Computed values

Task: estimate the LC-ωPBE result for SnMg5Se4Te2 [P3m1].
Answer: computed smallest direct gap 5.937 eV

Task: estimate the SCAN+rVV10 result for Zr2La2O7 [#12].
Answer: V/N 17.9 Å³/atom
Experiment gives Zr2La2O7 (Fd-3m) a volume of 14.26 Å³/atom (diffraction).

Q: What does r2SCAN meta-GGA give for SnNi6Fe5 [#12]?
A: The crystallographic density Dx is 8.736 g/cc, the average nearest-neighbor distance is 2.468 Å, the unit-cell parameter a is 12.51 Å, the cell parameter along the b axis is 5.208 Å, the c-axis lattice parameter is 4.377 Å and the interaxial angle β in the conventional cell is 91.11 °.

Task: estimate the SevenNet-l3i5 (machine-learned potential) result for Ga3BP2Sb2 [Cm] (+4.5% shear strain between [100] and [010]).
Answer: total energy per atom referenced to zero strain 4.319 meV per atom and stress in shear 1.396 GPa

Task: estimate the r2SCAN+D3(BJ) result for WNbZr2S8 [#44].
Answer: computed band gap 0.00 eV

Q: What does rigid-ion Morse (force field) give for Sn3Ba4O10 [#139]?
A: The lowest Γ-point phonon frequency excluding acoustic modes (imaginary reported as negative) is 51.31 1/cm.

Q: What does DFT (PBEsol) give for SnZnP14 [#62] (under uniaxial strain of +1.5% in the [010] direction)?
A: The total energy per atom referenced to zero strain is 1.975 meV per atom and the uniaxial stress (tension positive) is 2.182 GPa.

Task: estimate the r2SCAN meta-GGA result for AgCo2Ta2 [#127].
Answer: bulk modulus B0 209 GPa

Task: estimate the HSE06 hybrid DFT result for HfOSe [#129] ((110) in-plane biaxial strain of -0.75%).
Answer: εzz (z normal to the (110) plane) 0.472 %

Task: estimate the DFT (PBEsol) result for SnMnGe [#107].
Answer: magnetic moment per atom 0.76 Bohr magnetons per atom

Q: What does r2SCAN meta-GGA give for TiSi [Cmmm] (+0.5% uniaxial strain along [001])?
A: The first-shell Si bond distance (max.) is 2.813 Å and the average Poisson strain is -0.170 %.

Task: estimate the HSE06 hybrid DFT result for AgZrSi2 [#129].
Answer: lowest Γ-point phonon frequency excluding acoustic modes (imaginary reported as negative) 67.87 1/cm

Q: What does r2SCAN+rVV10 give for Ge3Cl2Br4 [#164]?
A: The ΔEf is -0.79 eV atom⁻¹.

Task: estimate the MACE-MPA-0 (machine-learned potential) result for ordered AlZrSe1.5S1.5 [#6] (remark: without LO-TO splitting).
Answer: maximum zone-center phonon frequency (no LO-TO splitting) 312 1/cm

Task: estimate the r2SCAN meta-GGA result for Zr2Ta3CN4 [#156].
Answer: ΔEf -1.16 eV atom⁻¹

Task: estimate the r2SCANh result for SnCaO3 [#127].
Answer: computed band gap 3.68 eV
Measurements on SnCaO3 (Pnma) find a band gap of 4.4 eV (powder, diffuse reflectance).

Task: estimate the PET-OMat-S (machine-learned potential) result for ZrCaSiGeO7 [#1] ((001) in-plane biaxial strain of -2.4%).
Answer: V/N 13.0 Å³/atom

Q: What does DFT (PBEsol) give for Ga4SbSe3 [#139]?
A: The V/N is 20.8 Å³/atom.

Q: What does r2SCAN meta-GGA give for CoLaSiP [#129]?
A: The magnetic moment per atom is 0.13 Bohr magnetons per atom.

Q: What does HSE06+D3 give for CB4Cl6O [R3m] (at 1.5 GPa)?
A: The V/N is 19.9 Å³/atom.
Experiment gives CB4Cl6O (R3m) at ambient pressure a volume of 22.69 Å³/atom (292 K, diffraction).

Task: estimate the DFT (PBEsol) result for BaGeO3 [#166] (in the BaSiO3 lattice).
Answer: C33 445.5 GPa, C44 76.88 GPa, Poisson's ratio (Hill) 0.290, polycrystalline P-wave velocity 6.666 km s⁻¹, transverse elastic wave velocity in the polycrystal 3.626 km s⁻¹ and Debye temperature derived from elastic moduli 530.9 K

Task: estimate the DFT-LDA result for Al3Cu5 [#156].
Answer: V/N 12.5 Å³/atom

Q: What does PBEsol+DMFT give for Sn3Cu7Ni2 [#44]?
A: The max. long-lived d moment (PM state) is 0.045 μ_B, the maximum instantaneous local moment of a d shell is 0.927 μ_B and the quasiparticle mass enhancement factor m*/mb is 1.108.

Q: What does HSE06+D3 give for ZrTeSe4 [#12] ((100) in-plane biaxial strain of +3%)?
A: The computed smallest direct gap is 0.936 eV, the mh* (harmonic average over directions) is 0.197 m_e, the total energy per atom referenced to zero strain is 17.01 meV per atom and the direction-averaged in-plane stress σip (positive for tension) is 3.248 GPa.

Q: What does BEEF-vdW give for AlS2 [#2]?
A: The V/N is 25.2 Å³/atom.

Task: estimate the PET-OMat-S (machine-learned potential) result for ZnRu9Fe2 [#123].
Answer: V/N 13.4 Å³/atom

Q: What does B3PW91 give for ordered Si0.5Ge0.25Sn0.25 [#25] (+4.5% equibiaxial strain in (001), other strain components zero) (remark: doubtful)?
A: The computed smallest direct gap is 1.033 eV.

Task: estimate the HSE06 hybrid DFT result for SnNa2BrI3 [#107] (pressurized to 3 GPa).
Answer: unit-cell parameter a 5.909 Å, c-axis lattice parameter 14.85 Å, crystallographic density Dx 4.005 g/cc, average nearest-neighbor distance 2.800 Å, shortest bond length from Sn to its first coordination sphere 2.750 Å and first-shell Sn bond distance (max.) 3.057 Å

Q: What does DFT (PBEsol) give for CuNa6S4 [#186]?
A: The density of states within about 0.4 eV of the Fermi energy is 0.524 states/eV per atom, the spin polarization around the Fermi energy is -20.51 % and the maximum spin magnetic moment on a single atom is 0.295 μ_B.

Task: estimate the HSE06 hybrid DFT result for LaSb [P4/mmm] (on the lattice of PuSb) (remark: doubtful: it relaxed to a cell whose proportions differ from the given one's by over 8%).
Answer: computed band gap 0.00 eV
Experimentally, unstrained LaSb (NaCl type, Fm-3m) has a band gap of 0 eV (a metal, no gap).

Q: What does DFT (PBEsol) give for ZnCo4Si3 [#146] ((0001) in-plane biaxial strain of -1.6%)?
A: The magnetic moment per atom is 0.16 Bohr magnetons per atom.

Q: What does AM05 give for ordered In2.5Al0.5N2P [#156] (under uniaxial strain of -1% in the [11-20] direction)?
A: The density of states within about 0.4 eV of the Fermi energy is 0.093 states/eV per atom.